Computed values

Experiment gives Mo0.25W0.75S2 (R3m) a band gap of 2.27 eV (nanostructure, 1 layer, 295 K, scanning tunnelling spectroscopy). When MoW3S8 (space group R3m) (-1.5% biaxial strain in the (0001) plane) is calculated with PBE+D3(BJ), the computed band gap is 0.91 eV. When LaB3O6 (space group C2, monoclinic) is calculated with GW (G0W0 from PBE) (remark: doubtful), the computed band gap is 9.98 eV. When Ba2LaSbO6 (space group R-3) is calculated with r2SCAN, the computed band gap is 4.91 eV. When ordered PtGe0.25Si0.75 (space group P2_1, monoclinic) is calculated with optB88-vdW, the computed band gap is 0.00 eV. When NiAg (space group R-3m, rhombohedral) ((11-20) in-plane biaxial strain of +1%) is calculated with r2SCAN, the computed band gap is 0.00 eV. We ran PBEsol on Sc2InAl3Mg3O12 (space group Cm, monoclinic) and found that its computed band gap is 3.60 eV. We ran PBE on Cs2HfWCl6 (space group P-3m1, trigonal) and found that its computed band gap is 0.53 eV. We ran LDA on berthierite (FeSb2S4) (space group Pnma) (remark: doubtful: the gap is so narrow that the bands may be crossed or inverted) and found that its computed band gap is 0.11 eV. We ran r2SCAN on thiospinel Co3S4 ((110) in-plane biaxial strain of +1.5%, no out-of-plane cell relaxation) and found that its computed band gap is 0.00 eV. When ordered Sn0.25Si0.75C (space group P-43m, cubic) (ε = +1.6% along [111], all other strain components zero) is calculated with HSE06@PBE, the computed band gap is 2.41 eV. When TiPtSi (space group F-43m, cubic) is calculated with GW (G0W0 from PBE), the computed band gap is 1.29 eV. We ran PBE on Pt2CuAl (space group P4/mmm, tetragonal) (+1.5% [110] uniaxial strain) and found that its computed band gap is 0.00 eV. As measured, ZnO (phase not stated) has a band gap of 3.4 eV (Zn-excess phosphor). We ran HSE06@PBE on ZnO (space group P63/mmc) and found that its computed band gap is 2.39 eV. When Ir4Ga3Si (space group Im-3m, cubic) is calculated with PBE, the computed band gap is 0.00 eV. Experimentally, SnSeS (alloy, P-3m1) has a band gap of 1.59 eV (nanostructure, diffuse reflectance). When SnSeS (space group P1, triclinic) is calculated with HSEsol, the computed band gap is 1.36 eV. When quartz-type AlAsO4 is calculated with HSE03, the computed band gap is 5.43 eV.